DFT results

We ran SevenNet-l3i5 (machine-learned potential) on Rh2Ni7 (Fmmm) and found that its bulk modulus is 223 GPa.
When MgCd2Zn3S6 (#156) (ordered P3m1 structure with 21% unlike-atom pairs) is calculated with PET-MAD-S 1.6+D3(BJ) (machine-learned potential), the bulk modulus is 68 GPa.
When Mg4Te2I3Br (Cm) is calculated with rVV10, the bulk modulus is 24 GPa.
When kesterite ZnCu2GeSe4 is calculated with PET-OMat-S (machine-learned potential), the bulk modulus is 61 GPa.
When Ba2Cu2ZnO2S2 (#139) is calculated with MACE-MPA-0 (machine-learned potential), the bulk modulus is 70 GPa.
We ran SevenNet-l3i5 (machine-learned potential) on Ca2ScIn9 (#139) and found that its bulk modulus is 40 GPa.
When KHF2 (#166) is calculated with SevenNet-0 (machine-learned potential), the bulk modulus is 18 GPa. In the lab, KHF2 (I4/mcm) shows a bulk modulus of 25.1 GPa (powder).
We ran DFT (r2SCAN) on LaZrN2 (#123) and found that its bulk modulus is 180 GPa.